Computed values

Formula; Space group; Theory; Volume per atom [Å³/atom]; observed
Ni2SiO4; No. 227; r²SCAN; 9.3; volume = 9.30 Å³/atom (293 K, diffraction)